DFT results

Crystal; Symmetry; Case; Theory; Remark; Cell volume per atom [Å³ per atom]; expt.
tetragonal AgCu; P4/mmm, tetragonal; [110] axis strained uniaxially by -0.75%; PET-OMat-S (machine-learned potential); -; 15; -
orthorhombic Zn4SSe2Te; Pmm2, orthorhombic; -; PET-MAD-S 1.6 (machine-learned potential); -; 23; -
cubic KYHfTiO6; F-43m, cubic; pressure: 2 GPa; MS1; -; 12; -
orthorhombic Pb8Se5STe2; F222, orthorhombic; -; DFT (PBEsol); -; 29; -
Si2CGe; Pmc21; -0.5% biaxial strain in the (100) plane; CHGNet 0.3.0 (machine-learned potential); doubtful: it relaxed to a cell whose proportions differ from the given one's by over 8%; 15; -
GeSi5; P-3m1; -; DFT-LDA; -; 20; -
NiCu2Sn4; R-3m; -; DFT (PBEsol); -; 19; -
triclinic Ag4In4Se5S3; P1, triclinic; +2% (001) biaxial strain; PET-OMat-S (machine-learned potential); -; 28; -
orthorhombic TaRuP; Pnma, orthorhombic; -; DFT (r2SCAN); -; 14; -
trigonal Pb2Sb2S3Po2; P-3m1, trigonal; -; rev-vdW-DF2; -; 29; -
MgSiO3 post-perovskite; Cmcm; -; DFT (PBEsol); -; 8; MgSiO3 (Pbca): volume 10.42 Å³/atom (diffraction)
cubic BaCaSc4O8; F-43m, cubic; -; OFR2; -; 14; -
hexagonal CrS; P63/mmc, hexagonal; +1.2% (0001) biaxial strain; DFT (PBEsol); -; 14; unstrained CrS (P63/mmc): volume 14.81 Å³/atom (diffraction)
hexagonal Co2In; P63/mmc, hexagonal; -; DFT (r2SCAN); -; 14; -
rhombohedral LaY2B6; R-3m, rhombohedral; +1% (0001) biaxial strain; DFT (r2SCAN); -; 13; -
trigonal Mo2Si; P-31m, trigonal; -1.5% (0001) biaxial strain; DFT (r2SCAN); -; 17; -
rhombohedral MgHg3S4; R3m, rhombohedral; +2.4% (0001) biaxial strain; DFT (r2SCAN); -; 26; -
hexagonal Pd2Ge3; P63/mmc, hexagonal; -; DFT (r2SCAN); -; 18; -
trigonal CdZn5O6; P3m1, trigonal; -; DFT (PBEsol); -; 12; -
tetragonal Ti2Mn2Ni2GaAl; P-4m2, tetragonal; -; DFT-LDA; -; 12; -
CSe2; P42/mnm; at 3 GPa; DFT-LDA; -; 22; -
TaNb4N5; R-3m; at 6 GPa; DFT (PBEsol); -; 10; -
Mg2ZrSnO6; R3; -; AM05; -; 12; -
orthorhombic MgZn5O6; C222, orthorhombic; +1.6% (010) biaxial strain; rigid-ion Morse (force field); -; 12; -
Ge5Si5C4; R3m; at 4 GPa; DFT (PBEsol); -; 14; -
zincite (ZnO); -; +1.2% (10-10) biaxial strain; DFT (PBEsol); -; 12; unstrained ZnO (P63mc): volume 11.90 Å³/atom (298 K, diffraction)
triclinic HfNbTaTiC4; P-1, triclinic; -2.4% (100) biaxial strain; PET-MAD-S 1.6 (machine-learned potential); -; 11; -
rhombohedral UCo3; R-3m, rhombohedral; +1.5% (0001) biaxial strain; DFT (r2SCAN); -; 13; -
tetragonal Sc4BSb2; I4/mmm, tetragonal; -2% (100) biaxial strain; DFT (PBEsol); -; 21; -
orthorhombic Nb3W6Ta2Mo; Immm, orthorhombic; pressure: 3 GPa; DFT (PBEsol); -; 16; -
tetragonal Ag2PbSiO4; I-4, tetragonal; -; DFT-LDA; -; 14; -
triclinic AgBiSiSe4; P1, triclinic; -; DFT (r2SCAN); -; 28; -